First-principles data

| crystal | space group | system | observed | functional | remark | result |
|---|---|---|---|---|---|---|
| CoPdO<sub>2</sub> delafossite | - | uniaxial ε_[0001] = +1.5%, ε<sub>⊥</sub> = 0 | CoPdO2 (R-3m): plasma energy 0.285 eV (along c, at room temperature, from a fit to reflectance spectra, on a single crystal) | GGA-PBEsol | doubtful: two programs disagree under PBEsol | Drude plasma energy ħω_p along the c axis 0.442 eV; c-axis resistivity scaling figure of merit (ρ<sub>0λ</sub>) 993.0 10⁻¹⁶ Ω m² |
| AgRuTiY | P4mm, #99 | - | - | r²SCAN | doubtful | Drude plasma energy ħω_p along the c axis 3.624 eV |
| In<sub>3</sub>AlBa | I4mm, #107 | - | - | r²SCAN | doubtful | Drude plasma energy ħω_p along the c axis 2.493 eV |
| ordered Ba<sub>0.75</sub>Ca<sub>0.25</sub> | P4/mmm, #123 | - | - | GGA-PBEsol | - | Drude plasma energy ħω_p along the c axis 2.432 eV; ρ<sub>0λ</sub> within the basal plane 25.99 10⁻¹⁶ Ω m²; c-axis resistivity scaling figure of merit (ρ<sub>0λ</sub>) 23.17 10⁻¹⁶ Ω m² |
| GaAu<sub>2</sub>Ti<sub>3</sub> | P4/mmm, #123 | - | - | GGA-PBEsol | doubtful | Drude plasma energy ħω_p along the c axis 3.054 eV |
| InHf<sub>2</sub>N | R-3m, #166 | - | - | GGA-PBEsol | - | Drude plasma energy ħω_p along the c axis 4.007 eV; ρ<sub>0λ</sub> averaged over transport directions 16.87 10⁻¹⁶ Ω m²; ρ<sub>0λ</sub> within the basal plane 16.92 10⁻¹⁶ Ω m²; c-axis resistivity scaling figure of merit (ρ<sub>0λ</sub>) 16.76 10⁻¹⁶ Ω m²; relative energy vs. the P63/mmc polymorph 37.57 meV atom⁻¹; Hill-averaged Poisson ratio 0.261 |
| ZnAuSc<sub>2</sub> | P4/mmm, #123 | - | - | GGA-PBEsol | - | Drude plasma energy ħω_p along the c axis 4.543 eV; ρ<sub>0λ</sub> averaged over transport directions 20.05 10⁻¹⁶ Ω m²; ρ<sub>0λ</sub> within the basal plane 28.04 10⁻¹⁶ Ω m²; c-axis resistivity scaling figure of merit (ρ<sub>0λ</sub>) 12.78 10⁻¹⁶ Ω m²; Hill-averaged Poisson ratio 0.286; longitudinal sound speed in the polycrystalline material 4.625 km s⁻¹ |
| Al<sub>2</sub>Au<sub>2</sub>MgBa | P-3m1, #164 | - | - | r²SCAN | doubtful | Drude plasma energy ħω_p along the c axis 1.054 eV; c-axis resistivity scaling figure of merit (ρ<sub>0λ</sub>) 266.9 10⁻¹⁶ Ω m² |
| SnY<sub>2</sub>N<sub>2</sub> | I4/mmm, #139 | - | - | GGA-PBEsol | doubtful | Drude plasma energy ħω_p along the c axis 1.700 eV; ρ<sub>0λ</sub> averaged over transport directions 24.03 10⁻¹⁶ Ω m² |
| Ti4MoAl | P4/mmm | on the lattice of V4MoAl | - | GGA-PBEsol | doubtful | Drude plasma energy ħω_p along the c axis 1.871 eV |
| CaZrSb | P4/nmm | - | - | GGA-PBEsol | doubtful | Drude plasma energy ħω_p along the c axis 0.740 eV; c-axis resistivity scaling figure of merit (ρ<sub>0λ</sub>) 444.2 10⁻¹⁶ Ω m² |
| ZrNbSe4 | I-4m2 | -1.5% uniaxial strain along [001] | - | GGA-PBEsol | doubtful | Drude plasma energy ħω_p along the c axis 2.529 eV |
| TaTiW3 | I4mm | - | - | GGA-PBEsol | doubtful | Drude plasma energy ħω_p along the c axis 5.530 eV |
| AlB2-type TiB2 | P6/mmm | - | - | OFR2 | doubtful | Drude plasma energy ħω_p along the c axis 3.401 eV |
| MoGe | P4/nmm, #129 | - | - | GGA-PBEsol | doubtful | Drude plasma energy ħω_p along the c axis 3.134 eV |
| MoTi<sub>2</sub>Mg | P4/mmm, #123 | - | - | r²SCAN | doubtful | Drude plasma energy ħω_p along the c axis 3.085 eV |
| CuNiBa<sub>2</sub>As<sub>2</sub> | P-6m2, #187 | at the lattice parameters of Ba<sub>2</sub>NiAuAs<sub>2</sub> | - | r²SCAN | doubtful: two programs disagree under PBEsol | Drude plasma energy ħω_p along the c axis 0.247 eV; c-axis resistivity scaling figure of merit (ρ<sub>0λ</sub>) 757.5 10⁻¹⁶ Ω m² |
| PtTi<sub>4</sub> | R-3m, #166 | - | - | r²SCAN | doubtful | Drude plasma energy ħω_p along the c axis 3.098 eV |
| Zn<sub>2</sub>Ti<sub>3</sub>Ge | P4/mmm, #123 | - | - | GGA-PBEsol | - | Drude plasma energy ħω_p along the c axis 2.664 eV; ρ<sub>0λ</sub> averaged over transport directions 9.743 10⁻¹⁶ Ω m²; ρ<sub>0λ</sub> within the basal plane 7.412 10⁻¹⁶ Ω m²; c-axis resistivity scaling figure of merit (ρ<sub>0λ</sub>) 26.27 10⁻¹⁶ Ω m²; Hill-averaged Poisson ratio 0.332; longitudinal sound speed in the polycrystalline material 5.408 km s⁻¹ |
| ZnBaSiGe<sub>2</sub> | I4mm, #107 | - | - | r²SCAN | doubtful | Drude plasma energy ħω_p along the c axis 2.107 eV; c-axis resistivity scaling figure of merit (ρ<sub>0λ</sub>) 65.61 10⁻¹⁶ Ω m² |
| SrNiCuZn | R3m | - | - | r²SCAN | doubtful | Drude plasma energy ħω_p along the c axis 2.445 eV; c-axis resistivity scaling figure of merit (ρ<sub>0λ</sub>) 41.18 10⁻¹⁶ Ω m² |
| SrPdZn2 | R3m | - | - | GGA-PBEsol | doubtful | Drude plasma energy ħω_p along the c axis 3.542 eV; c-axis resistivity scaling figure of merit (ρ<sub>0λ</sub>) 23.21 10⁻¹⁶ Ω m² |
| SnBa<sub>2</sub> | I4/mmm, #139 | - | - | GGA-PBEsol | doubtful | Drude plasma energy ħω_p along the c axis 2.287 eV |
| ScTiAu2 | P4/mmm | - | - | r²SCAN | - | Drude plasma energy ħω_p along the c axis 5.613 eV; ρ<sub>0λ</sub> averaged over transport directions 10.93 10⁻¹⁶ Ω m²; ρ<sub>0λ</sub> within the basal plane 11.74 10⁻¹⁶ Ω m²; c-axis resistivity scaling figure of merit (ρ<sub>0λ</sub>) 9.613 10⁻¹⁶ Ω m² |
| Ga<sub>3</sub>ZnLu | I4mm, #107 | at the lattice parameters of LaZnGa<sub>3</sub> | - | r²SCAN | doubtful | Drude plasma energy ħω_p along the c axis 3.743 eV |
| AgPt<sub>3</sub> | I4/mmm, #139 | - | - | GGA-PBEsol | doubtful | Drude plasma energy ħω_p along the c axis 4.656 eV |
| ordered NbAs<sub>0.5</sub>P<sub>0.5</sub> | R3m, #160 | at the lattice parameters of Hf<sub>2</sub>AsP | - | r²SCAN | doubtful | Drude plasma energy ħω_p along the c axis 5.691 eV; c-axis resistivity scaling figure of merit (ρ<sub>0λ</sub>) 7.212 10⁻¹⁶ Ω m² |
| GaPd<sub>2</sub>Ba | R-3m, #166 | - | - | GGA-PBEsol | doubtful | Drude plasma energy ħω_p along the c axis 2.544 eV |
| ordered Sr<sub>1.5</sub>Ca<sub>0.5</sub>Mg | P4/mmm, #123 | - | - | GGA-PBEsol | doubtful | Drude plasma energy ħω_p along the c axis 2.523 eV |
| TiP | R3m, #160 | - | - | DFT-LDA | doubtful | Drude plasma energy ħω_p along the c axis 1.524 eV; c-axis resistivity scaling figure of merit (ρ<sub>0λ</sub>) 59.19 10⁻¹⁶ Ω m² |
| In<sub>3</sub>MgBa | I4mm, #107 | - | - | GGA-PBEsol | doubtful | Drude plasma energy ħω_p along the c axis 2.941 eV |
| ZnPt<sub>3</sub> | I4/mmm, #139 | - | - | GGA-PBEsol | doubtful | Drude plasma energy ħω_p along the c axis 4.287 eV |